Formula & Symmetry & Case & measured & Method & Result \\
\hline
Hf$_2$Zn & I4/mmm & - & - & r²SCAN & bulk elastic modulus 118 GPa \\
B$_3$MnTa$_3$ & Cmcm & - & - & r²SCAN+DMFT at 600 K with a fixed double counting, paramagnetic & energy gap from paramagnetic DMFT 0.0 eV; largest instantaneous local magnetic moment along one axis from DMFT 2.00 Bohr magnetons; max. long-lived local moment m$_z$ (DMFT, PM phase) 0.70 Bohr magnetons \\
rock-salt NaCl & Fm-3m & - & density = 2.2 g/cm³ (halite), cohesive energy = 3.19 eV per atom & r²SCAN & D$_{calc}$ 2.20 g/cc; energy relative to competing phases -505 meV atom⁻¹; cohesive energy 3.28 eV per atom \\
B$_2$Li$_2$Se$_5$ & C2/c & - & - & HSE06+D3 & magnetization M 0.0 Bohr magnetons per atom \\
BeCdSi2P4 & I-4 & - & - & r²SCAN & G 56 GPa; elastic modulus (E) 139 GPa \\
B$_2$Ba$_3$O$_{12}$Ti$_3$ & P31m & no spin & B2Ba3O12Ti3 (P-62m): volume = 13.03 Å³/atom (diffraction) & r²SCAN & V/N 13 Å3/atom \\
Ge$_3$IrLa$_2$ & P6/mmm & - & - & r²SCAN & magnetization M 0.0 Bohr magnetons per atom \\
GaHf$_3$N$_2$ & P6$_3$/mmc & - & - & r²SCAN & G 130 GPa; elastic modulus (E) 320 GPa \\
In$_2$K$_2$O$_6$Sn & Cmcm & - & - & r²SCAN & magnetization M 0.0 Bohr magnetons per atom \\
Al$_9$Co$_2$(10-2) surface & P2$_1$/c & no spin & - & r²SCAN & E$_{vac}$ − E$_F$ 4.1 eV \\
Fe$_2$Ge$_3$Mn & Cmmm & - & - & r²SCAN & V/N 15 Å3/atom \\
theta-NTa & P-6m2 & - & NTa (hexagonal): Young's modulus = 590 GPa & r²SCAN & G 258 GPa; elastic modulus (E) 624 GPa \\